{"compound": "hexagonal SnAl5Ag12", "space_group": "#189", "method": "GAM", "E_f [eV/atom]": 0.1}
{"compound": "cubic BYNO", "space_group": "#225", "system": "ε = +1% along [111], all other strain components zero", "method": "HSE06@PBE", "theoretical direct band gap [eV]": 4.868, "experiment": "unstrained Ba2YNbO6 (Fm-3m): band gap = 3.8 eV (powder, diffuse reflectance)"}
{"compound": "hexagonal CsClF2", "space_group": "#194", "method": "BLYP", "volume [Å3/atom]": 32}
{"compound": "Sr2YScAg4Zn4", "space_group": "C2/m", "method": "r2SCAN meta-GGA", "volume [Å3/atom]": 23}
{"compound": "orthorhombic Lu2S2Te", "space_group": "#71", "method": "EV93", "harmonic mean of the directional hole effective masses [m_0]": 0.357}
{"compound": "In2AlF6", "space_group": "C2/m", "method": "GGA-PBEsol", "E_f [eV/atom]": -2.6}
{"compound": "rhombohedral ZnMg5SSe5", "space_group": "#146", "method": "HSE06 hybrid DFT", "volume [Å3/atom]": 25}
{"compound": "tetragonal Mo4NbAl3", "space_group": "#123", "method": "PET-OMat-S (machine-learned potential)", "volume [Å3/atom]": 16}
{"compound": "tetragonal AlGaInAs3", "space_group": "#107", "method": "vdW-DF-cx", "density of electronic states g(E) within roughly 0.2 eV on either side of the Fermi level [states/eV per atom]": 0.335}
{"compound": "tetragonal IrBa2O4", "space_group": "#139", "system": "+1.6% isotropic strain within the (100) plane", "method": "HSE06 hybrid DFT", "density of electronic states g(E) within roughly 0.2 eV on either side of the Fermi level [states/eV per atom]": 0.315, "energy relative to the unstrained structure [meV atom⁻¹]": 0.934, "average in-plane stress (tensile positive) [GPa]": 1.199}
{"compound": "tetragonal NbZrO4", "space_group": "#119", "method": "r2SCAN meta-GGA", "volume [Å3/atom]": 14}
{"compound": "orthorhombic Bi2SbS4", "space_group": "#74", "method": "GGA-PBEsol", "elastic Debye temperature θD [K]": 176.5}
{"compound": "monoclinic ordered Si1.5Ge0.5C3", "space_group": "#8", "system": "ε = +2.4% along [100], all other strain components zero", "method": "mBJ", "theoretical band-gap energy [eV]": 1.2}
{"compound": "tetragonal Ni12Fe3Mn", "space_group": "#123", "system": "in the unit cell of MnPd3Ni12", "method": "r2SCAN meta-GGA", "magnetization M [μB/atom]": 1.4}
{"compound": "monoclinic ordered Sb2S0.5Se2.5", "space_group": "#12", "system": "(001)-plane biaxial strain: -3.6%, cell clamped out of plane", "method": "HSE06 hybrid DFT", "density of electronic states g(E) within roughly 0.2 eV on either side of the Fermi level [states/eV per atom]": 0.080}
{"compound": "tetragonal IrCr5", "space_group": "#123", "system": "in the unit cell of Co5Ir", "method": "HLE17", "density of electronic states g(E) within roughly 0.2 eV on either side of the Fermi level [states/eV per atom]": 1.316}